DFT results

When the (111) cubic IrRh3 surface in Pm-3m (6.6 Å film) is calculated with DFT-HSE06, the calculated electronic band gap is 0.00 eV.

When the (001) monoclinic Cu2ZrS3 surface in C2/m (19.2 Å film) is calculated with DFT-r2SCAN, the calculated electronic band gap is 0.58 eV.

When the (0001) rhombohedral Co2CuSn4 surface in R-3m (8.7 Å film) is calculated with DFT-PBEsol, the calculated electronic band gap is 0.00 eV.

When the (110) tetragonal Hf3Cu surface in P4/mmm (4.4 Å film) is calculated with DFT-HSE06, the calculated electronic band gap is 0.00 eV.

When monoclinic ordered Na1.5Li0.5MnBr2Cl2 in Pm is calculated with DFT-r2SCAN, the calculated electronic band gap is 3.15 eV.

When the (100) orthorhombic NbWMo2 surface in Immm (7.9 Å film) is calculated with DFT-r2SCAN, the calculated electronic band gap is 0.00 eV.

We ran DFT-PBEsol on tetragonal Y4IrAg3 in P4/mmm and found that its calculated electronic band gap is 0.00 eV.

We ran DFT-HSE06 on Co2AgSn4 in R-3m and found that its calculated electronic band gap is 0.00 eV.

We ran DD-r2SCANH on TlAsP2Se6 in P21 and found that its calculated electronic band gap is 2.51 eV.

We ran WC on the (110) tetragonal Pt surface in I4/mmm (16.6 Å film) and found that its calculated electronic band gap is 0.00 eV. Experimentally, bulk Pt (Fm-3m) has a band gap of 0 eV (a metal, no gap).

When the (100) tetragonal TaNi7As2 surface in I4/mmm (5.5 Å film) is calculated with DFT-PBEsol, the calculated electronic band gap is 0.00 eV.

We ran DFT-HSE06 on a (010) film of HfIn2 (about 14 Å thick, with Al for the outermost In) and found that its calculated electronic band gap is 0.00 eV.

When orthorhombic CoCu in Pmma is calculated with DFT-r2SCAN, the calculated electronic band gap is 0.00 eV.

When a nanosheet of monoclinic ordered Hf0.75Ti0.25Se2 in P2/m (1 layer) is calculated with HSE06+D3, the calculated electronic band gap is 0.86 eV.

When the (100) surface of RbCuFCl2 in I4/mcm (3.6 Å film) is calculated with DFT-HSE06, the calculated electronic band gap is 0.00 eV.

We ran DFT-r2SCAN on the (010) orthorhombic Pb2SnSe3 surface in Cmmm (9.1 Å film) and found that its calculated electronic band gap is 0.44 eV. In experiments on Pb2SnSe3 (alloy, Fm-3m), the band gap is 0.1 eV (film, doped, 2 K, infrared Landau-level magneto-spectroscopy).

When monoclinic PbBiO2F in P2_1/m is calculated with r2SCAN+rVV10, the calculated electronic band gap is 2.56 eV.

We ran DFT-PBEsol on cubic Rb2InBiI6 in Fm-3m (remark: doubtful: the gap is so narrow that the bands may be crossed or inverted) and found that its calculated electronic band gap is 0.02 eV.

We ran DFT-HSE06 on the (101) tetragonal Ti5InBi2 surface in I4/mcm (12.0 Å film) and found that its calculated electronic band gap is 0.00 eV.

When the (110) orthorhombic BaAg2SiSe2Te2 surface in Fmm2 (14.5 Å film) is calculated with DFT-HSE06, the calculated electronic band gap is 1.93 eV.

When the (10-11) rhombohedral Ti7Cr6 surface in R-3m (12.3 Å film) is calculated with DFT-HSE06, the calculated electronic band gap is 0.00 eV.

We ran HSE06+D3(BJ) on a nanosheet of trigonal SbSeCl in P3m1 (3 layers) and found that its calculated electronic band gap is 0.32 eV.

We ran DFT-PBEsol on tetragonal Ga2SeS4 in I4/m and found that its calculated electronic band gap is 2.06 eV.

We ran HISS on the (010) monoclinic ordered Ga0.25Al0.75P0.5Sb0.5 surface in Cm (6.2 Å film) and found that its calculated electronic band gap is 1.04 eV.